{"compound": "CSY2", "space_group": "R3m, No. 160", "system": "(11-20) plane strained biaxially by -2.25%", "method": "PET-OMAD-S (machine-learned potential)", "volume [Å³/atom]": 18}
{"compound": "Ti-W-Ni compound Ti2WNi", "space_group": "P4/mmm, No. 123", "method": "PET-OMat-S (machine-learned potential)", "volume [Å³/atom]": 15}
{"compound": "SrCuRuGe2", "space_group": "I-4m2", "method": "DFT-PBEsol", "volume [Å³/atom]": 18}
{"compound": "Na2ThP2", "space_group": "P-3m1", "system": "+4.5% uniaxial strain along [0001]", "method": "DFT-PBEsol", "volume [Å³/atom]": 25}
{"compound": "BiIn4N2P", "space_group": "P3m1, No. 156", "method": "DFT-r2SCAN", "volume [Å³/atom]": 23}
{"compound": "Mg-Sc-Cu-Zn compound MgScCuZn", "space_group": "F-43m, No. 216", "method": "PET-MAD-S 1.6 (machine-learned potential)", "volume [Å³/atom]": 17}
{"compound": "ZrRuSe (zirconium ruthenium selenide)", "space_group": "F-43m, No. 216", "method": "SCAN+rVV10", "volume [Å³/atom]": 19}
{"compound": "Sr2InRh3O8 (strontium indium rhodium oxide)", "space_group": "R3m, No. 160", "method": "DFT-HSE06", "volume [Å³/atom]": 14}
{"compound": "Lu2SbTe", "space_group": "P4/mmm, No. 123", "method": "PET-OMAD-S (machine-learned potential)", "volume [Å³/atom]": 28}
{"compound": "InIr3Mg2Ru3Sn3", "space_group": "Imm2, No. 44", "method": "DFT-r2SCAN", "volume [Å³/atom]": 16}
{"compound": "Re-Ir compound ReIr5", "space_group": "Cmmm, No. 65", "system": "(001) plane strained biaxially by -1.5%", "method": "PET-OMAD-S (machine-learned potential)", "volume [Å³/atom]": 14}
{"compound": "Hf-Pb compound HfPb2", "space_group": "P4/nmm, No. 129", "method": "DFT-HSE06", "volume [Å³/atom]": 26}
{"compound": "Mg-La-Cd compound Mg4LaCd", "space_group": "P4/mmm, No. 123", "method": "DFT-PBEsol", "volume [Å³/atom]": 24}
{"compound": "FeSi-type AlPd", "method": "DFT (LDA)", "volume [Å³/atom]": 14}
{"compound": "Ca3Cl3P", "space_group": "Pm-3m, No. 221", "method": "PET-OMAD-S (machine-learned potential)", "volume [Å³/atom]": 25, "experimental value": "volume = 26.22 Å³/atom (diffraction)"}
{"compound": "CdMg2O2S", "space_group": "Cm, No. 8", "method": "DFT-r2SCAN", "volume [Å³/atom]": 16}
{"compound": "MgCuP", "space_group": "F-43m", "method": "MACE-MPA-0+D3(BJ) (machine-learned potential)", "volume [Å³/atom]": 15}
{"compound": "ordered Cd0.8Hg0.2Se", "space_group": "R3m, No. 160", "system": "at a pressure of 4 GPa", "method": "DFT-r2SCAN", "volume [Å³/atom]": 27}
{"compound": "Cu2SnS3", "space_group": "Cmc21", "method": "DFT-r2SCAN", "volume [Å³/atom]": 20, "experimental value": "Cu2SnS3 (Cc): volume = 20.11 Å³/atom (diffraction)"}
{"compound": "BiSbTe3", "space_group": "P2/m", "method": "r²SCAN+D3(BJ)", "volume [Å³/atom]": 34}
{"compound": "Cd4S3Se2Zn", "space_group": "Imm2, No. 44", "method": "DFT-PBEsol", "volume [Å³/atom]": 25}
{"compound": "Cs2Rb2NaAg3S4", "space_group": "Fmm2", "method": "DFT-PBEsol", "volume [Å³/atom]": 26}
{"compound": "Sr2CdSb2 (strontium cadmium antimonide)", "space_group": "Cmc21, No. 36", "method": "B3LYP+SOC", "volume [Å³/atom]": 36}
{"compound": "Sr4SnTe5 (strontium tin telluride)", "space_group": "R-3m, No. 166", "method": "MACE-MPA-0 (machine-learned potential)", "volume [Å³/atom]": 37}
{"compound": "V3Ta2NbC6", "space_group": "P4mm", "method": "HSE12", "volume [Å³/atom]": 10}
{"compound": "Nb-Os compound Nb11Os", "space_group": "Immm, No. 71", "method": "SevenNet-0 (machine-learned potential)", "volume [Å³/atom]": 18}
{"compound": "Na2AuH5 (sodium gold hydride)", "space_group": "I4mm, No. 107", "method": "DFT-PBEsol", "volume [Å³/atom]": 12}
{"compound": "ZrSn2S2Se4", "space_group": "C2/m", "method": "rVV10", "volume [Å³/atom]": 26}
{"compound": "Na2AgBr3", "space_group": "Immm", "method": "DFT-PBEsol", "volume [Å³/atom]": 25}
{"compound": "S2SeTeZn4", "space_group": "Cm, No. 8", "system": "+2.4% axial strain in the [100] direction", "method": "Stillinger-Weber (force field)", "volume [Å³/atom]": 23}
{"compound": "HfMo2C3 (hafnium molybdenum carbide)", "space_group": "P-3m1, No. 164", "method": "DFT-PBEsol", "volume [Å³/atom]": 11}
{"compound": "Sc2ZnAl", "space_group": "P4/mmm", "system": "+1% biaxial strain in the (110) plane", "method": "DFT-HSE06", "volume [Å³/atom]": 19}